{"formula": "Ge2SiZr", "sg": "P3m1", "xc": "PBE", "ρ_calc [g/cm³]": 4.373, "average nearest-neighbour interatomic distance [Å]": 2.516, "cell length a [Å]": 4.025, "c [Å]": 21.48, "mean bond length between the Zr site and its 4 nearest neighbours [Å]": 2.648}
{"formula": "NiPtSi4V2", "sg": "Pm", "xc": "PET-OMat-S (machine-learned potential)", "bulk modulus [GPa]": 157}
{"formula": "cubic GeTe", "sg": "Fm-3m", "case": "+1.5% biaxial strain in the (001) plane", "xc": "PBE", "mean biaxial stress (tension positive) [GPa]": 1.964}
{"formula": "HfPdSi", "sg": "Pnma", "case": "+1.5% [001]/[010] shear strain", "xc": "PBE", "strain energy [meV atom⁻¹]": 1.132, "σ_shear [GPa]": 1.489}
{"formula": "BN", "case": "sheet, +2.4% uniaxial strain along a shortest lattice vector", "xc": "PET-MAD-S 1.6 (machine-learned potential)", "strain energy [meV atom⁻¹]": 11.67, "uniaxial membrane stress (negative in compression) [N/m]": 5.611}
{"formula": "Al4GaInN6", "sg": "Cm", "case": "-1.5% [100] uniaxial strain", "xc": "PET-MAD-S 1.6 (machine-learned potential)", "mean atomic volume [Å³ per atom]": 11.3}
{"formula": "Na3SbO4 (sodium orthoantimonate)", "sg": "P-43n", "case": "biaxially strained by +1% in the (111) plane", "experiment": "unstrained Na3SbO4 (P2/c): volume 12.21 Å³/atom (diffraction)", "xc": "r²SCAN", "mean atomic volume [Å³ per atom]": 14.9}
{"formula": "GeSi2Sn2", "sg": "R3m", "case": "biaxially strained by -2% in the (0001) plane", "xc": "PBEsol", "mean atomic volume [Å³ per atom]": 25.3}
{"formula": "Co2NiPt3", "sg": "Cmmm", "xc": "PET-OMat-S (machine-learned potential)", "minimum optical phonon frequency ω_min at the Γ point (imaginary modes negative) [1/cm]": 90.99}
{"formula": "ZrN (zirconium nitride)", "sg": "P6_3/mmc", "experiment": "ZrN (Fm-3m): formation enthalpy -372 kJ/mol (298 K)", "xc": "LAK", "ΔEf [eV/atom]": -1.50}
{"formula": "CaCl2 (calcium chloride)", "sg": "Fm-3m", "experiment": "CaCl2 (hydrophilite, Pnnm): refractive index 1.605 (at 589 nm)", "xc": "PBE", "minimum optical phonon frequency ω_min at the Γ point (imaginary modes negative) [1/cm]": 142.9, "average high-frequency dielectric constant": 3.095, "long-wavelength refractive index n∞ averaged over polarisation directions": 1.759, "ne − no": 0.000}
{"formula": "MgSiN2 (magnesium silicon nitride)", "sg": "R-3m", "xc": "PBE", "minimum optical phonon frequency ω_min at the Γ point (imaginary modes negative) [1/cm]": 272.6, "average high-frequency dielectric constant": 5.176, "long-wavelength refractive index n∞ averaged over polarisation directions": 2.275, "ne − no": -0.077}
{"formula": "HgSe2Te4Zn5", "sg": "P3m1", "case": "cell parameters taken from Cd5HgSe2Te4", "xc": "PBE", "average nearest-neighbour interatomic distance [Å]": 2.752, "mean bond length between the Zn site and its 4 nearest neighbours [Å]": 2.786}
{"formula": "K3PS2Se2", "sg": "Fmm2", "xc": "PBE", "remark": "without LO-TO splitting", "highest optical phonon frequency at Γ [1/cm]": 527}
{"formula": "GaInN2", "sg": "Cm", "case": "+3% [001] uniaxial strain", "xc": "GFN1-xTB (tight binding)", "mean atomic volume [Å³ per atom]": 15.1}
{"formula": "AgCdIrSn", "sg": "P2_1", "case": "biaxially strained by -1.6% in the (100) plane", "xc": "PBE", "cell length a [Å]": 5.275, "cell length b [Å]": 5.292, "c [Å]": 5.454, "ρ_calc [g/cm³]": 11.67, "average nearest-neighbour interatomic distance [Å]": 2.709, "minimum first-shell distance around Ag [Å]": 2.676}
{"formula": "zircon-type ZrSiO4", "case": "biaxially strained by +0.5% in the (100) plane", "xc": "PBE", "hole eff. mass (directional harmonic avg.) [m_0]": 2.291}
{"formula": "RbV2O5", "sg": "Pmmn", "xc": "HSE03", "largest atomic spin magnetic moment [Bohr magnetons]": 0.420}
{"formula": "K2O7Si2V", "sg": "C2/c", "xc": "PBE+U", "net spin moment [μB per atom]": 0.08}
{"formula": "AgAlCd2Te4", "sg": "Amm2", "xc": "SCAN", "remark": "doubtful: it includes the strain energy of another functional's geometry", "energy relative to the Pmm2 ordering [meV atom⁻¹]": -15.32}
{"formula": "ZrNbTi2O8", "sg": "C222", "xc": "SevenNet-l3i5 (machine-learned potential)", "bulk modulus [GPa]": 163}
{"formula": "InSbSe2Te", "case": "two-dimensional crystal, under an in-plane biaxial strain of +2%", "xc": "revPBE+D3(BJ)", "remark": "doubtful", "IP [eV]": 5.15}
{"formula": "Mg2O10Sn3Ti", "sg": "Cm", "case": "biaxially strained by +1.5% in the (001) plane", "xc": "LDA", "mean biaxial stress (tension positive) [GPa]": 4.718}
{"formula": "Sb2SnTe4", "case": "two-dimensional crystal, uniaxially strained in-plane by +3%, normal to a shortest lattice vector", "xc": "PBEsol", "electron affinity (EA) [eV]": 4.52}